At the DFT-PBEsol level, the (100) surface of LaCuS2 in Pnma (14.3 Å film) shows a calculated smallest direct gap of 1.665 eV.
At the AM05 level, LiAuS₂(1 0 0) in C2/m (16.8 Å thick film) (remark: doubtful: the gap is so narrow that the bands may be crossed or inverted) shows a calculated smallest direct gap of 0.823 eV.
According to GW (G0W0@r2SCAN), Ga₂SSeTe(0 1 0) in Cm (3.9 Å thick film) has a calculated smallest direct gap of 4.422 eV.
At the HSEsol level, MgHgS₂(0 1 0) in Pmc2₁ (21.0 Å thick film) shows a calculated smallest direct gap of 2.240 eV.
At the DFT (LDA) level, the (100) surface of CdHg2Se2Te in Cmc21 (19.8 Å film) shows a calculated smallest direct gap of 0.294 eV.
At the N12 level, Sc₂S₃ in C2/c shows a calculated smallest direct gap of 1.234 eV. Measurements on Sc2S3 (Fddd) find an optical gap of 2.53 eV (at an unstated temperature, by diffuse reflectance, on a powder).
At the DFT-HSE06 level, Pb₂SeTe(1 0 0) in Pmn2₁ (9.1 Å thick film) shows a calculated smallest direct gap of 1.426 eV. Measurements on bulk PbSe0.5Te0.5 (alloy, Fm-3m) find a band gap of 0.3 eV (300 K, optical gap).
According to DFT-HSE06, PbSnSSe in Cm has a calculated smallest direct gap of 1.334 eV.
At the HISS+SOC level, CsKPdH₄(1 0 0) in I4̄m2 (15.2 Å thick film) shows a calculated smallest direct gap of 4.169 eV.
At the DFT-HSE06 level, MgCdSTe in R3m shows a calculated smallest direct gap of 1.213 eV.
According to SOGGA, In₂ZrCl₆(0 0 1) in C2/m (5.7 Å thick film) has a calculated smallest direct gap of 2.699 eV.
According to DFT-r2SCAN, Ge₂Si(1 0 0) in P2₁ (slab thickness 11.7 Å, H-passivated) has a calculated smallest direct gap of 1.449 eV.
At the HSEsol level, CaZnP(0 0 1) in C2/m (12.5 Å thick film) shows a calculated smallest direct gap of 1.425 eV.
At the DFT-HSE06 level, Tl₄SSe(0 1 0) in C2/m (8.7 Å thick film) shows a calculated smallest direct gap of 0.877 eV.
At the HISS level, Rb₂YScS₄(112̄0) in P3̄m1 (5.9 Å thick film) shows a calculated smallest direct gap of 3.139 eV.
At the DFT-HSE06 level, rhombohedral BaBiO₃(101̄0) (3.6 Å thick film) shows a calculated smallest direct gap of 2.463 eV.
According to HSE06+D3(BJ), ScBi₄SbTe₉ in Cm has a calculated smallest direct gap of 1.291 eV.
According to DFT-r2SCAN, the (11-20) surface of Na2ScO6I in R-3 (8.2 Å film) has a calculated smallest direct gap of 1.196 eV.
At the DFT-HSE06 level, the (100) surface of SrYSe2F in P4/nmm (8.1 Å film) shows a calculated smallest direct gap of 1.618 eV.
According to WC, ZnBi₂F₈(0 1 0) in C2/m (3.7 Å thick film) has a calculated smallest direct gap of 4.059 eV.
According to HISS+SOC, SrAg₂GeS₄ in I222 has a calculated smallest direct gap of 2.163 eV.
At the DFT-HSE06 level, aragonite CaCO₃(0 0 1) in Pnma (15.9 Å thick film) shows a calculated smallest direct gap of 5.527 eV.
According to BEEF-vdW, a (11-20) film of Sr2AsI (about 9 Å thick (on the ordered crystal's own axes), with Sb for the outermost As) has a calculated smallest direct gap of 0.910 eV.
At the GW (G0W0@r2SCAN) level, HfSiC₂(0 1 0) in Pmc2₁ (18.6 Å thick film) shows a calculated smallest direct gap of 1.001 eV.